PBE predicts that a (11-20) slab of ruthenium palladium silicide RuPdSi4 (R-3m) (film 4.0 angstroms in thickness) has a density of states within about 0.2 eV of the Fermi level of 0.319 states/eV per atom. PW91 predicts that an ordered ZnSe0.5Te0.5(11-20) slab (P3m1) (film 4.1 angstroms in thickness) has an ionization potential of 5.81 eV. PBE+D3(BJ) gives In2SeS (P63mc) a hole mass (harmonic mean over directions) of 0.202 m_e, a shear modulus (Hill average) of 14.82 GPa, a Young's modulus (Hill average) of 37.84 GPa, an elastic constant C11 of 67.60 GPa and an elastic constant C12 of 22.14 GPa. PBE+D3(BJ) gives Ga2TeSe (P-6m2) a shear modulus (Hill average) of 18.84 GPa, a Young's modulus (Hill average) of 46.41 GPa, an elastic constant C11 of 81.05 GPa, an elastic constant C12 of 21.89 GPa, an elastic constant C13 of 11.46 GPa and an elastic constant C33 of 34.11 GPa. LDA predicts that a neutral N interstitial in MnTe (Cmc21) (32-atom cell) has a net spin moment of the cell of 1 μB and a largest spin moment on one atom of 4.524 μB. PBEsol gives the (11-20) surface of CsLuS2 (P63/mmc) (9.9 Å film) an electron affinity of 1.88 eV. PW91 predicts that the (110) surface of zinc-blende CdS (F-43m) (12.6 Å film) (remark: doubtful: it includes the strain energy of another functional's geometry) has a surface energy of 0.43 J/m². MS2 gives a 3C-silicon carbide(110) slab (film thickness: 6.2 Å, termination: H) a theoretical smallest direct gap of 2.824 eV. Experiment gives bulk SiC (3C, F-43m) a smallest direct gap of 6.0 eV (298 K). MS2 gives a Bi-on-Ge substitution in SnCd2GeO6 (R3) (sublattice concentration 1/4) (remark: doubtful) a theoretical widest gap near the Fermi level of 0.865 eV. PBEsol predicts that ordered Sn0.25Si0.75C (P3m1) has a lattice constant a of 3.202 Å, a lattice constant c of 10.54 Å, a density of 4.455 g/cm³, a mean distance to the nearest neighbour of 1.909 Å and a shortest distance between two atoms of 1.848 Å. HSE06@PBE predicts that a (110) slab of ZnO (zinc(II) oxide) (F-43m) (film 9.7 angstroms in thickness) has an ionization potential of 7.40 eV. Experimentally, ZnO (P63mc) has an ionisation energy of 7.82 eV (photothreshold). MACE-MPA-0 (machine-learned potential) predicts that a neutral S-site vacancy (site 1 of 2) in a sheet of Zr2S2SeTe (36-atom supercell, referenced to the pure elements) has a defect formation energy of 2.78 eV. revTPSS gives a sheet of AlP a theoretical band gap of 2.62 eV. PBEsol predicts that an ordered GaSe0.5S0.5(100) slab (Pmn21) (film 3.7 angstroms in thickness) has an ionization potential of 5.79 eV. LDA predicts that the cobalt platinum nickel silicide CoPt2NiSi2 (R3m) (remark: doubtful: it includes the strain energy of another functional's geometry) has an energy of formation of -0.51 eV per atom. PBEsol predicts that a neutral O-site vacancy (site 3 of 6) in monoclinic tungsten(VI) oxide (P21/c) (32-atom simulation cell) (remark: doubtful) has a net spin moment of the cell of 0.214 μB and a largest spin moment on one atom of 0.048 μB. PBE predicts that C11b CuHf2 has a density of states within about 0.4 eV of the Fermi level of 0.519 states/eV per atom. PBE predicts that a cubic aluminum nitride(110) slab (F-43m) (film 6.2 angstroms in thickness) has an ionization potential of 5.77 eV. In experiments on AlN (P63mc), the ionisation energy is 9.5 eV (air-exposed epitaxial film, unchanged after sputter and anneal, synchrotron ARUPS). r2SCAN+rVV10 gives Ti2MnB6 (R-3m) (remark: doubtful) a volume of 8.4 Å³ per atom. PBE+D3(BJ) predicts that a 2D sheet of ZrHfS3Te (Cm) (layer number N = 1) has a mean distance to the nearest neighbour of 2.591 Å, a height between the outermost atoms of 3.352 Å, a lattice constant a of 3.693 Å and a lattice constant b of 6.388 Å. HSE06@PBE gives a 2D sheet of 2H-molybdenum ditelluride (P63/mmc) (3-layer-thick film) a theoretical smallest direct gap of 1.485 eV. Experiment gives MoTe2 (P63/mmc) a smallest direct gap of 1.06 eV (roughly, as the A exciton's energy, at an unstated temperature, by spectroscopic ellipsometry, on exfoliated multilayer flakes). r2SCAN gives a (100) slab of cobalt nickel silicide CoNi2Si6 (I4/mmm) (film 7.6 angstroms in thickness) a surface energy of 1.58 J/m². PBEsol gives a 2D sheet of SnGeSeS an electron affinity of 4.16 eV. PBEsol+D3(BJ) predicts that a (11-20) slab of ZnSiN2 (zinc silicon nitride) (P3m1) (film 7.6 angstroms in thickness) has an ionization potential of 5.24 eV.